First-principles data

KAgIn2Se4 (space group #82) (under 4 GPa) was studied in DFT (PBE), where its calculated band gap equals 0.00 eV.

A sheet of ZrTiBi2Br2 was studied in DFT-LDA, where its calculated band gap equals 0.00 eV.

Within PBE+D3(BJ), TaNbS2Te2 (space group P-6m2) is found to have a calculated band gap of 0.00 eV.

SiGe2C (space group #156) was studied in vdW-DF (remark: doubtful: it relaxed to a cell whose proportions differ from the given one's by over 8%), where its calculated band gap equals 0.00 eV.

Within GW (G0W0@PBE), cubic antiperovskite Li3OCl is found to have a calculated band gap of 7.18 eV.

Within LDA+U, Zn4SSe3 (space group R3m) is found to have a calculated band gap of 1.42 eV.

Within r2SCAN meta-GGA, Ga5AlN6 (space group #8) is found to have a calculated band gap of 2.71 eV.

cinnabar HgTe was studied in HSE06 hybrid DFT, where its calculated band gap equals 1.07 eV. Experimentally, HgTe (F-43m) has a band gap of 0.0 eV (300 K).

NbReS2Te2 (space group #6) was studied in DFT (PBE), where its calculated band gap equals 0.00 eV.

Sr2TiSnO6 (space group #123) (+6.75% shear, axes [110] and [001]) was studied in r2SCAN meta-GGA, where its calculated band gap equals 2.96 eV.

GaSc2N3 (space group #71) was studied in DFT-LDA, where its calculated band gap equals 0.75 eV.

Within r2SCAN meta-GGA, Ca2VNbO6 (space group #123) is found to have a calculated band gap of 0.00 eV.

BaSrZr2O6 (space group #38) ((100) biaxial strain, ε_∥ = +3%, ε_⊥ = 0) was studied in HSE06@PBE, where its calculated band gap equals 5.20 eV.

LiHS (space group #40) (+6.75% shear, axes [001] and [010]) was studied in PW91, where its calculated band gap equals 3.41 eV.

Within PW91, W2MoO9 (space group #65) ((001) biaxial strain, ε = -0.8%) is found to have a calculated band gap of 0.15 eV.

Within PBE+U, LiFeP2O7 (space group P21) (+3% biaxial strain in the (001) plane) is found to have a calculated band gap of 2.19 eV. Experimentally, unstrained LiFeP2O7 (P21) has an optical gap of 2.58 eV (single crystal, absorption edge in optical transmission).

Within revPBE+D3(BJ), Al3PAs2 (space group #44) is found to have a calculated band gap of 1.55 eV.

Within DFT (PBE), FePt (space group #166) (↑↓↑↓ spin stacking of (0001) planes) is found to have a calculated band gap of 0.00 eV. In experiments on FePt (P4/mmm), the band gap is 0 eV (metallic, no gap).

ZrSi3C2Ge2 (space group #160) (under 16 GPa) was studied in r2SCAN meta-GGA, where its calculated band gap equals 0.00 eV.

Ag5Cl3I2 (space group #71) was studied in HSE06@PBE, where its calculated band gap equals 1.92 eV.

Within DFT (PBEsol), Ni2AgSn (space group #225) (uniaxial [111] strain of +1.5%) is found to have a calculated band gap of 0.00 eV.

Hg2AsBr (space group #156) was studied in RPBE+D3, where its calculated band gap equals 0.00 eV.

MgZnSSe (space group Pmm2) (+2% uniaxial strain along [001]) was studied in DFT (PBE), where its calculated band gap equals 1.92 eV.

PdPt3S3Te (space group #6) was studied in DFT (PBE) (remark: doubtful: the gap is so narrow that the bands may be crossed or inverted), where its calculated band gap equals 0.05 eV.